{"compound": "BaSrHfPbO6", "space_group": "Pmm2", "method": "HSE03", "calculated smallest direct gap [eV]": 2.761}
{"compound": "hafnium disilicide (HfSi₂)", "space_group": "Fm-3m", "method": "LDA", "density of states within about 0.2 eV of the Fermi level [states/eV per atom]": 0.677, "mean Fermi velocity [10⁵ m/s]": 4.401}
{"compound": "SnSi3C4", "space_group": "Amm2", "system": "+0.8% uniaxial strain along [100]", "method": "GFN1-xTB (tight binding)", "volume [Å³/atom]": 12}
{"compound": "L21 Ru₂FeSn", "method": "LDA", "magnetic moment [μB/atom]": 1.0, "lab value": "saturation moment per atom 0.825 μB (Heusler, 77 K, in a field of 7 kOe)"}
{"compound": "quartz-type aluminum arsenate", "method": "PBEsol", "density [g/cm³]": 3.304, "mean distance to the nearest neighbour [Å]": 1.706, "lattice constant a [Å]": 5.050, "lattice constant c [Å]": 11.33, "lab value": "density 3.25 g/cm³, a = 5.022, c = 11.215 Å (α-quartz structure, 173 K, diffraction)"}
{"compound": "rock-salt GaN", "space_group": "Fm-3m", "system": "-0.8% uniaxial strain along [111]", "method": "HSE06@PBE", "calculated band gap [eV]": 1.4, "lab value": "unstrained GaN (P63mc): band gap 3.42 eV (direct)"}
{"compound": "LiAgV₂F₈", "space_group": "Cmcm", "method": "PBE+U", "volume [Å³/atom]": 11}
{"compound": "Bi₃SbSe₂Te₄", "system": "two-dimensional structure, +1.5% equibiaxial in-plane strain", "method": "PBEsol", "remark": "doubtful", "ionization potential [eV]": 5.8}
{"compound": "Ga₂AlAs₃", "space_group": "I-4m2", "system": "uniaxially strained by +3% along [110], zero transverse strain", "method": "PBE", "energy relative to the unstrained cell [meV/atom]": 6.316, "uniaxial stress, positive in tension [GPa]": 2.925}
{"compound": "TiVSi4", "space_group": "F222", "system": "-2.4% biaxial strain in the (100) plane", "method": "PBE", "density of states within about 0.2 eV of the Fermi level [states/eV per atom]": 0.297, "energy relative to the unstrained cell [meV/atom]": 20.49, "mean in-plane stress, positive in tension [GPa]": -10.59}
{"compound": "Ge₇Si", "space_group": "Amm2", "system": "applied [001]–[100] shear of +6.75%", "method": "r²SCAN", "lowest optical phonon at the zone centre (negative if imaginary) [cm⁻¹]": 62.62}
{"compound": "Mo₂S₃Se", "space_group": "P3m1", "system": "under uniaxial strain of +2.4% in the [11-20] direction", "method": "GLLB-SC", "calculated band gap [eV]": 0.9, "lab value": "Mo2S3Se (alloy, P63/mmc): optical gap 1.79 eV (1 layer, photoluminescence)"}
{"compound": "TiNbMo2N4", "space_group": "Cm", "system": "at 4.5 GPa", "method": "PBEsol", "calculated band gap [eV]": 0.0}
{"compound": "hexagonal zinc telluride", "space_group": "P6₃mc", "system": "under uniaxial strain of -3% in the [0001] direction", "method": "PBEsol", "energy relative to the unstrained cell [meV/atom]": 7.783}
{"compound": "SnSSe", "space_group": "P-3m1", "system": "on the lattice of MoSSe", "method": "PBE+D3(BJ)", "density of states at the Fermi level [states/eV per atom]": 0.505, "elastic constant C11 [GPa]": 107.3, "elastic constant C12 [GPa]": 42.38, "elastic constant C13 [GPa]": 75.05, "elastic constant C33 [GPa]": 132.1, "elastic constant C44 [GPa]": -6.37}
{"compound": "ZrPtS₄", "space_group": "P2/m", "method": "PET-MAD-S 1.6+D3(BJ) (machine-learned potential)", "lowest optical phonon at the zone centre (negative if imaginary) [cm⁻¹]": -32.98}
{"compound": "CdPTe₃", "space_group": "C2/m", "method": "PET-OMAD-S+D3(BJ) (machine-learned potential)", "volume [Å³/atom]": 27}
{"compound": "AuAg₂In", "space_group": "P3m1", "method": "r2SCAN+D3(BJ)", "calculated band gap [eV]": 0.0}
{"compound": "ZrWSe2Te2", "space_group": "P2/m", "method": "PBEsol", "remark": "doubtful: it includes the strain energy of another functional's geometry", "formation energy [eV/atom]": -0.6}
{"compound": "SnSi₇", "space_group": "I-42m", "method": "PBEsol", "density [g/cm³]": 3.038, "mean distance to the nearest neighbour [Å]": 2.379, "lattice constant a [Å]": 5.569, "lattice constant c [Å]": 11.11, "mean distance from the Sn site to its 4 nearest neighbours [Å]": 2.558}
{"compound": "YScAlN₃", "space_group": "P3m1", "method": "PBE", "remark": "doubtful: the gap is so narrow that the bands may be inverted", "electron effective mass [m_e]": 0.27}
{"compound": "iron(II) sulfide (FeS)", "space_group": "P4/nmm", "method": "LDA", "density of states within about 0.2 eV of the Fermi level [states/eV per atom]": 0.550, "mean Fermi velocity [10⁵ m/s]": 3.086}
{"compound": "SrZn₂Ge₂", "space_group": "I4/mmm", "system": "under uniaxial strain of +2% in the [100] direction", "method": "SevenNet-l3i5 (machine-learned potential)", "volume [Å³/atom]": 21}
{"compound": "InGa₃Se₄", "space_group": "P3m1", "system": "(0001) in-plane biaxial strain of -1%", "method": "r2SCAN+rVV10", "electron effective mass [m_e]": 0.14}